With r²SCAN+U, we obtain for Sr3Cr2O8 (C2) an incompressibility of 89 GPa.
Calculations on WMoTeSe3 (P3m1) with r²SCAN+rVV10 yield an incompressibility of 49 GPa.
With DFT-r2SCAN, we obtain for NaMg3(HPO4)2(PO4) (C2/c) an incompressibility of 106 GPa.
Calculations on HfNbNiSi2 (C2/m) with DFT-r2SCAN yield an incompressibility of 193 GPa.
Calculations on NdCrAsO (P4/nmm) with DFT-r2SCAN yield an incompressibility of 82 GPa.
With r²SCAN+U, we obtain for NaHf2VF11 (C2/m) an incompressibility of 72 GPa.
Calculations on Ba6IrAg2 (P21/c) with DFT-r2SCAN yield an incompressibility of 14 GPa.
Calculations on Ba2NbWO6 (Fm-3m) with r²SCAN+U yield an incompressibility of 171 GPa.
Calculations on MgFeRhO4 (P4122) with r²SCAN+U yield an incompressibility of 193 GPa.
Calculations on tungsten sulfide selenide (P-3m1) with r²SCAN+rVV10 yield an incompressibility of 56 GPa.
Calculations on Rb2SrTa2O7 (I4/mmm) with DFT-r2SCAN yield an incompressibility of 97 GPa.
Calculations on Sc4ON3 (Pm-3m) with DFT-r2SCAN yield an incompressibility of 211 GPa.
Calculations on Fe15Rh (Pm-3m) with DFT-r2SCAN yield an incompressibility of 183 GPa.
Calculations on MnFeB3 (Cmcm) with DFT-r2SCAN yield an incompressibility of 223 GPa.
Calculations on MoP (P-6m2) with DFT-r2SCAN yield an incompressibility of 230 GPa. In experiments on MoP (P-6m2), the bulk modulus is 213 GPa (WC-type hexagonal, powder, 300 K, high-pressure synchrotron XRD).
With DFT-r2SCAN, we obtain for UWC2 (Pnma) an incompressibility of 254 GPa.